DFT results

A (11-20)-oriented surface of RuRh2Co intermetallic [R-3m] (6.6 Å thin film) was studied in r2SCAN meta-GGA, where its calculated band gap Eg equals 0.00 eV.
Within DFT (PBEsol), NpIrSn [P-62m] is found to have an a-axis lattice constant of 7.295 Å and a unit-cell parameter c of 3.979 Å.
A thin (010)-oriented layer of manganese tetraboride (slab thickness of about 11 Å) was studied in HSE06 hybrid DFT, where its spin polarization near the Fermi level equals -12.56 % and its maximum atom-resolved spin moment equals 2.212 Bohr magnetons.
Within r2SCAN meta-GGA, the (11-20) surface of Ga5P2Sb3 [R3m] (4.1 Å film) is found to have a calculated band gap Eg of 1.59 eV. Measurements on GaP0.40Sb0.60 (alloy, zinc blende, F-43m) find a band gap of 1.04 eV (film, 300 K, spectroscopic ellipsometry).
WAs2 [Cmc21] was studied in DFT (PBEsol), where its density of states within about 0.2 eV of the Fermi energy equals 0.211 states/eV per atom.
A (101)-oriented surface of ScMn2Ga4 intermetallic [I4/mmm] (4.0 Å thin film) was studied in r2SCAN meta-GGA, where its work function φ equals 4.57 eV.
A (110)-oriented surface of Ti3Ni5 intermetallic [P4/mmm] (4.3 Å thin film) was studied in WC (remark: doubtful: it includes the strain energy of another functional's geometry), where its specific surface energy equals 2.24 J m⁻².
A (100)-oriented surface of AlB2PAs2 [Imm2] (3.5 Å thin film) was studied in HSE12s, where its ionization energy equals 6.08 eV.
Within MS1, a neutral O vacancy (site 1 of 2) in SrYO [P-1] (36-atom cell) is found to have a density of states within about 0.4 eV of the Fermi energy of 0.688 states/eV per atom.
A (10-10)-oriented surface of hafnium palladium silicide (HfPdSi) [P-62m] (13.2 Å thin film) was studied in HSE06 hybrid DFT, where its work function φ equals 4.24 eV.
MnNi4Si4Ge2 [C2] was studied in DFT (PBEsol), where its cell volume per atom equals 13.6 Å3/atom.
Within r2SCAN meta-GGA, a (10-10)-oriented surface of La2Cu3Al intermetallic [P63/mmc] (4.8 Å thin film) is found to have a density of states within about 0.2 eV of the Fermi energy of 0.924 states/eV per atom.
A (10-10)-oriented surface of Hf2Fe3Sn intermetallic [P63/mmc] (4.4 Å thin film) was studied in DFT (PBEsol), where its magnetization M equals 0.73 μ_B/atom.
Within r2SCAN meta-GGA, Ti at the Pt position (Ti(Pt)) in L12 Fe3Pt [Pm-3m] (1 in every 8 substituted) (remark: doubtful) is found to have a density of states within about 0.4 eV of the Fermi energy of 0.872 states/eV per atom, a spin polarization near the Fermi level of -68.04 %, a total magnetic moment per cell of 71.27 Bohr magnetons and a maximum atom-resolved spin moment of 3.055 Bohr magnetons.
Within DFT-LDA, Se at the Te position (Se(Te)) (site 2 of 4) in Cd3Hg3S2Te4 [Pm] (1 in every 8 substituted) is found to have a substitution energy of -0.22 eV.
Within r2SCAN meta-GGA, a neutral Au-on-Cs antisite defect (Au(Cs)) in cesium potassium gold antimonide (CsK3Au2Sb2) [Pm] (simulation box of 32 atoms) is found to have a calculated width of the largest electronic gap close to EF of 1.060 eV and a calculated HOMO-LUMO gap of 1.060 eV.